First-principles data

Q: What does GGA-PBEsol give for CaSr2Bi2 [P-3m1, trigonal]?
A: The V/N is 37.5 Å³/atom.

Experimentally, unstrained AlAs (F-43m) has a volume of 22.67 Å³/atom (diffraction).
Q: What does r²SCAN give for aluminum arsenide (-3.6% strain applied along the [110] axis)?
A: The V/N is 22.4 Å³/atom.

Q: What does GGA-PBEsol give for half-Heusler titanium cobalt antimonide (8 GPa)?
A: The V/N is 15.7 Å³/atom.

Q: What does PET-MAD-S 1.6 (machine-learned potential) give for Ta2WN3 [P-6m2, hexagonal]?
A: The V/N is 10.5 Å³/atom.

Q: What does r²SCAN give for NaSbN2 [R-3m, rhombohedral]?
A: The V/N is 12.4 Å³/atom.

In experiments on Mo (Im-3m), the volume is 15.58 Å³/atom (diffraction).
Q: What does GGA-PBEsol give for Mo [Im-3m]?
A: The V/N is 15.4 Å³/atom.

Q: What does GGA-PBEsol give for WNb [Pm-3m]?
A: The V/N is 16.5 Å³/atom.

Task: estimate the PET-OMat-S+D3(BJ) (machine-learned potential) result for Al2PAs [P3m1, trigonal] ((11-20)-plane biaxial strain: +1.2%).
Answer: V/N 21.8 Å³/atom

Task: estimate the PET-OMAD-S (machine-learned potential) result for half-Heusler LuPtSb [F-43m, cubic].
Answer: V/N 22.5 Å³/atom

In experiments on BaSi (Cmcm), the volume is 30.97 Å³/atom (diffraction).
Q: What does GGA-PBEsol give for barium monosilicide [Cmcm, orthorhombic]?
A: The V/N is 30.0 Å³/atom.

Task: estimate the MACE-MPA-0 (machine-learned potential) result for CuAu-ordered InGaP2 ((001)-plane biaxial strain: +1%).
Answer: V/N 24.0 Å³/atom

Task: estimate the GGA-PBEsol result for In2AlAs3 [P-3m1, trigonal].
Answer: V/N 21.1 Å³/atom

Q: What does GGA-PBEsol give for AgAl3 [P-6m2, hexagonal]?
A: The V/N is 16.3 Å³/atom.

Q: What does PET-OMat-S+D3(BJ) (machine-learned potential) give for B2AsSb [R3m, rhombohedral] (+1.5% strain applied along the [0001] axis)?
A: The V/N is 15.9 Å³/atom.

Task: estimate the PET-OMAD-S (machine-learned potential) result for BAlPSb [P3m1].
Answer: V/N 19.2 Å³/atom

As measured, unstrained CdS (F-43m) has a volume of 24.81 Å³/atom (diffraction).
Q: What does LDA give for zinc blende cadmium sulfide [F-43m, cubic] ((110)-plane biaxial strain: +0.75%)?
A: The V/N is 24.2 Å³/atom.

Q: What does MACE-MPA-0+D3(BJ) (machine-learned potential) give for rock salt magnesium selenide [Fm-3m, cubic] (6 GPa)?
A: The V/N is 18.5 Å³/atom.

Experimentally, CeO2 (Fm-3m) has a volume of 13.19 Å³/atom (295 K, diffraction).
Q: What does rev-vdW-DF2 give for ceria (CeO2) [Fm-3m, cubic]?
A: The V/N is 13.6 Å³/atom.

Experimentally, unstrained Al4C3 (R-3m) has a volume of 11.42 Å³/atom (diffraction).
Task: estimate the PET-MAD-S 1.6 (machine-learned potential) result for rhombohedral aluminum carbide [R-3m, rhombohedral] ((0001)-plane biaxial strain: +1%).
Answer: V/N 11.7 Å³/atom

Task: estimate the PET-OMat-S (machine-learned potential) result for CoCuAl2 [Fm-3m, cubic].
Answer: V/N 12.4 Å³/atom

Measurements on AlN (P63mc) find a volume of 10.43 Å³/atom (diffraction).
Task: estimate the PET-MAD-S 1.6+D3(BJ) (machine-learned potential) result for aluminum nitride.
Answer: V/N 10.3 Å³/atom

As measured, ScB2 (P6/mmm) has a volume of 10.08 Å³/atom (diffraction).
Q: What does SevenNet-0 (machine-learned potential) give for AlB2-type scandium diboride?
A: The V/N is 10.1 Å³/atom.

Q: What does GGA-PBEsol give for CuAl3 [I4/mmm, tetragonal]?
A: The V/N is 14.8 Å³/atom.

As measured, GaAs (F-43m) has a volume of 22.59 Å³/atom (diffraction).
Q: What does r²SCAN give for gallium arsenide?
A: The V/N is 22.9 Å³/atom.